DFT results

Within MACE-MPA-0 (machine-learned potential), Al$_{4}$AsPSb$_{2}$ (Cm, no. 8) (uniaxially strained by +1.5% along [001]) is found to have a volume of 25.6 Å³/atom.
Y2TiNiSi2 (P-4m2) was studied in PET-OMat-S (machine-learned potential), where its volume equals 19.0 Å³/atom.
AsNS2Cl6 (Immm) was studied in rev-vdW-DF2, where its volume equals 23.8 Å³/atom.
Within r2SCAN meta-GGA, N$_{4}$Zr$_{5}$ (R-3m, no. 166) is found to have a volume of 13.4 Å³/atom.
Within DFT (PBEsol), Al$_{2}$Au$_{5}$Bi$_{2}$Co (P3m1, no. 156) is found to have a volume of 20.4 Å³/atom.
B$_{4}$FePd$_{3}$ (Pmm2, no. 25) (FM configuration) was studied in DFT-LDA, where its volume equals 9.3 Å³/atom.
Within MACE-MPA-0+D3(BJ) (machine-learned potential), wurtzite CdTe (P6$_{3}$mc, no. 186) ((10-10)-plane biaxial strain: +0.8%) is found to have a volume of 35.4 Å³/atom. In the lab, unstrained CdTe (F-43m) shows a volume of 34.01 Å³/atom (diffraction).
Within SCAN+rVV10, Bi$_{8}$Te$_{3}$ (R-3m, no. 166) (uniaxially strained by -1% along [0001]) is found to have a volume of 33.9 Å³/atom.
Within HSE06 hybrid DFT, Ba2Fe2OSe2H2 (I4/mmm) is found to have a volume of 19.1 Å³/atom.
Within DFT (PBEsol), Ba2LaRuO6 (R-3) (+1% uniaxial strain along [0001]) is found to have a volume of 15.5 Å³/atom. Experimentally, unstrained Ba2LaRuO6 (P-1) has a volume of 15.59 Å³/atom (diffraction).
Within rev-vdW-DF2, BSe (Fmm2, no. 42) is found to have a volume of 16.5 Å³/atom.
Pt$_{3}$RhSi$_{4}$Sr$_{2}$ (P-4m2, no. 115) was studied in r2SCAN meta-GGA, where its volume equals 18.0 Å³/atom.
stannite-type Cu$_{2}$GeSe$_{4}$Zn ((100)-plane biaxial strain: +2%) was studied in DFT-LDA, where its volume equals 21.2 Å³/atom. Experimentally, unstrained Cu2GeSe4Zn (I-42m) has a volume of 21.73 Å³/atom (diffraction).
Be3MoN3 (Cmcm) was studied in DFT (PBEsol), where its volume equals 10.0 Å³/atom.
AgHfLaN (Cmcm, no. 63) was studied in SevenNet-l3i5 (machine-learned potential), where its volume equals 19.7 Å³/atom.
CN$_{4}$NbZr$_{4}$ (R3m, no. 160) ((0001)-plane biaxial strain: +2.4%) was studied in PET-MAD-S 1.6 (machine-learned potential), where its volume equals 12.4 Å³/atom.
Within HSE06 hybrid DFT, Bi$_{2}$P$_{2}$Ti$_{3}$Zr (P-6m2, no. 187) is found to have a volume of 19.2 Å³/atom.
Within MACE-MPA-0 (machine-learned potential), LaNO$_{2}$Zr (Pmma, no. 51) is found to have a volume of 14.7 Å³/atom.
AgCuGeHgTe$_{4}$ (Ama2, no. 40) was studied in DFT (PBEsol), where its volume equals 29.9 Å³/atom.
CuNiPt$_{2}$Rh (P3m1, no. 156) (P = 3 GPa) was studied in SevenNet-0 (machine-learned potential), where its volume equals 14.5 Å³/atom.
Within r2SCAN meta-GGA, Ca4Ga6O12S (I-43m) is found to have a volume of 17.3 Å³/atom.
Within HSE06 hybrid DFT, Ge$_{5}$In$_{2}$Sn$_{3}$Sr$_{4}$Zn$_{6}$ (Fmm2, no. 42) ((001)-plane biaxial strain: +1.5%) is found to have a volume of 24.0 Å³/atom.
Within PET-OMat-S (machine-learned potential), ZrMnO4 (P21/c) (at 1.5 GPa) is found to have a volume of 11.3 Å³/atom.
C$_{18}$H$_{4}$Cl$_{4}$As$_{4}$S$_{4}$ (P-1, no. 2) (uniaxially strained by -3% along [001]) was studied in PET-OMat-S+D3(BJ) (machine-learned potential), where its volume equals 15.4 Å³/atom.